Simulation summary

RbScO2 (space group R-3m) by PBE => magnetic moment 0.0 μB per atom
CaMnBi2 (space group P4/nmm) by r²SCAN+rVV10 => largest local moment 4.23 μ_B, magnetisation μ0M 0.00 T, absolute value of the spin polarization at EF 0.0 %, magnetic energy difference ΔE = E_other − EFM (lowest-energy other order) -265 meV per magnetic atom; vs measured: ordered moment 3.68 μB (single crystal, for Mn, 50 K, single-crystal neutron diffraction)